Calculated properties

compound; symmetry; theory; remark; magnetic moment per atom [μB per atom]; experiment
NiPdTe; P4/nmm; r2SCAN; -; 0.00; -
LiMn2O4; P2/m; r2SCAN+U; -; 0.00; -
NaTbCl4; P-1; vdW-DF-cx; 4f moments left out; 0.00; -
Zr3O4S2; I4/mmm; PBE; -; 0.00; -
CrAlSi2; P42/mnm; r2SCAN; -; 0.00; -
LaY3P4; C2/m; r2SCAN+rVV10; -; 0.00; -
Mn2F5; Cmmm; r2SCAN+U; the magnetic order is undecided; 0.00; -
1T-Lu2CCl2; -; r2SCAN+rVV10; -; 0.00; -
K3AlSb2O6; P-3m1; r2SCAN; -; 0.00; -
Sc13Fe2Sb3; P-6; PBE; -; 0.05; -
β-CaB4O7; -; HSE06; -; 0.00; -
CsFeOS; Ima2; r2SCAN; -; 0.00; -
AgBa2F6; I4/mmm; r2SCAN; the magnetic order is undecided; 0.11; -
KLuTe2; R-3m; HSE06; -; 0.00; -
LuO(OH); Pmn21; r2SCAN; -; 0.00; -
Sc2NiB2; Immm; r2SCAN; -; 0.00; -
Ta4CoRu3; Im-3m; r2SCAN; -; 0.39; -
Co2Al2Se2S3; C2; r2SCAN; -; 0.00; -
Tl2Zn3Se4; Ibam; r2SCAN+rVV10; -; 0.00; -
CsFeO2; Cc; PBE+U; -; 0.00; -
ordered Li3Sb0.5As0.5; P-6m2; HSE06; -; 0.00; -
K2CuPd3O6; R-3m; r2SCAN; the magnetic order is undecided; 0.25; -
BPS3; P213; r2SCAN+rVV10; -; 0.00; -
Hf6Rh3Au4Sn7; C2; r2SCAN; -; 0.00; -
Mn2PdF6; P4_2/mnm; r2SCAN+U; -; 0.00; -
Rb2NiI4; P4/mmm; r2SCAN+rVV10; -; 0.00; -
HfMnP; P-62m; PBEsol; -; 0.07; HfMnP (orthorhombic TiNiSi-type, Pnma): saturation moment per atom = 0.6667 μB (2 K, magnetometry)
BaAg2O2; I41/amd; HSE06; -; 0.00; -
Na2NiCrF7; Imma; r2SCAN+U; the magnetic order is undecided; 0.09; -
Co3F8; P-1; r2SCAN+U; -; 0.27; -
AgCuF3; P-1; r2SCAN; -; 0.00; -
Sc2Pt2In; Immm; r2SCAN; -; 0.00; -